formula & space group & system & theory & remark & result & experiment \\
\hline
GeMg$_2$O$_4$ & Imma & - & PET-OMat-S (machine-learned potential) & - & lowest ω$_{opt}$(Γ) (< 0 if imaginary) 163.1 cm⁻¹ & - \\
AsAuCs$_2$ & Cmcm & - & HSE06 & - & calculated E$_g$^dir 1.566 eV; hole effective mass (harmonic mean over directions) 0.995 m₀ & - \\
CaGeS$_4$Zn & I$\bar{4}$ & - & PET-OMat-S+D3(BJ) (machine-learned potential) & - & volume 21.6 Å3/atom & - \\
BaGa$_4$Si$_3$ & P4/mmm & - & PBEsol & - & room-temperature resistivity 13.5 uOhm cm & - \\
BaMgZnGa2 & F222 & - & PBEsol & - & volume 23.0 Å3/atom & - \\
O$_5$Ra$_4$Sr & I4/m & - & PBEsol & - & hole effective mass (harmonic mean over directions) 0.899 m₀; arithmetic mean of the Voigt and Reuss shear moduli 34.26 GPa; Hill Young's modulus E$_H$ 88.29 GPa; C$_{11}$ 120.2 GPa; C$_{12}$ 48.35 GPa & - \\
Sn2Ge4SiC & Fmm2 & - & r2SCAN & - & volume 21.9 Å3/atom & - \\
AlB$_2$N$_3$ & P$\bar{4}$m2 & +1% biaxial strain in the (001) plane & PET-OMAD-S (machine-learned potential) & - & energy difference ΔE with respect to the unstrained lattice 2.643 meV/atom; mean in-plane normal stress in the tension-positive convention 5.772 GPa & - \\
Cd3In2GaSb3S3 & Cm & - & PBEsol & - & volume 28.7 Å3/atom & - \\
CeK$_2$CsCl$_6$ & R3, No. 146 & - & PBEsol & - & calculated band-gap energy 0.33 eV & - \\
body-centered cubic Mo & - & +3% uniaxial strain along [001] & LDA & - & near-Fermi-level density of states (DOS, window half-width ≈ 0.2 eV) 0.662 states/eV per atom; Fermi velocity averaged over the Fermi surface 7.585 10⁵ m/s; direction-averaged Drude plasma frequency 8.490 eV; basal-plane Drude plasma energy ħω_p 8.523 eV; ω$_p$ ∥ c 8.423 eV; directionally averaged resistivity–mean free path product 6.088 10⁻¹⁶ Ω m² & Mo (Im-3m): product of resistivity and mean free path = 7.7 10⁻¹⁶ Ω m² (film, 295 K, by Fuchs' model, Fuchs-Sondheimer fit of resistivity against thickness); unstrained Mo (Im-3m): plasma energy = 5.78 eV (from infrared Drude fit, optical), plasma energy = 7.46 eV (by Drude fit to optical constants), plasma energy = 7.2 eV (295 K, Drude fit) \\
BaCuSb & P-6m2 & - & AM05 & without LO-TO splitting & highest Γ-point phonon frequency 189 cm⁻¹ & - \\
Ti2TaAl3 & P2/m & - & MACE-MPA-0 (machine-learned potential) & - & enthalpy of formation -0.36 eV/atom & - \\
hexagonal SZn & - & +1% biaxial strain in the (10-10) plane & PBEsol & - & energy difference ΔE with respect to the unstrained lattice 1.448 meV/atom; mean in-plane normal stress in the tension-positive convention 1.388 GPa & - \\
Bi$_3$Br$_4$LuO$_4$ & I4mm & - & PBEsol & doubtful: it includes the strain energy of another functional's geometry & enthalpy of formation -1.60 eV/atom & - \\
ordered Cd$_{0.5}$Mg$_{0.5}$Te & P4/mmm & - & r2SCAN & - & D$_{calc}$ 5.944 g/cm³; mean nearest-neighbour distance 3.013 Å; lattice constant a 4.261 Å; lattice parameter c 6.031 Å; mean bond length between the Te site and its 6 nearest neighbours 3.014 Å & - \\